| Crystal | Symmetry | Case | Method | Remark | Volume [A^3/atom] | lab value |
|---|---|---|---|---|---|---|
| Au1 Fe4 Mo1 | #216 | - | r2SCAN | doubtful | 13.1 | - |
| Au3 Pt2 | #139 | - | HSE06 | - | 16.5 | - |
| Sc2Ti2Ni7Pd5 | I-42m | - | PBEsol | - | 13.1 | - |
| Co1 In2 O6 Sr2 | #12 | - | r2SCAN | - | 15.3 | - |
| C₁₄N₂H₆SeO | #1 | - | r²SCAN+D3(BJ) | - | 10.4 | - |
| Se8 Ta1 W3 | #187 | ε_[11-20] = -1%, uniaxial | r²SCAN+D3(BJ) | - | 20.8 | - |
| Hf1 Mo5 | #65 | - | AM05 | - | 15.9 | - |
| Bi1 O6 Sr3 | #148 | - | PBEsol | - | 16.4 | - |
| ordered Sr₀.₂₅Ca₀.₇₅Po | #221 | biaxially strained by +1% in the (110) plane | r2SCAN | - | 36.9 | - |
| Co1 Cu1 Nb4 W2 | #166 | - | HISS | - | 16.0 | - |
| S1 Se6 Sn4 Te1 | #156 | ε_[11-20] = +3%, uniaxial | r²SCAN+D3(BJ) | - | 26.9 | - |
| As3 Rb1 Zn4 | #123 | biaxially strained by +0.5% in the (001) plane | PBEsol | - | 22.0 | unstrained As3 Rb1 Zn4 (P4/mmm): volume 22.52 Å³/atom (200 K, diffraction) |
| Bi1 Lu1 O2 | #166 | - | PBEsol | - | 17.3 | - |
| δ-Pd2Al3 | P-3m1 | - | PBEsol | - | 15.8 | - |
| Ga2 Ru1 | #123 | - | PBEsol | - | 16.0 | - |
| B4 Fe2 Mo1 | #71 | biaxially strained by -2% in the (001) plane | MACE-MPA-0 (machine-learned potential) | - | 8.0 | unstrained B4 Fe2 Mo1 (Immm): volume 8.47 Å³/atom (diffraction) |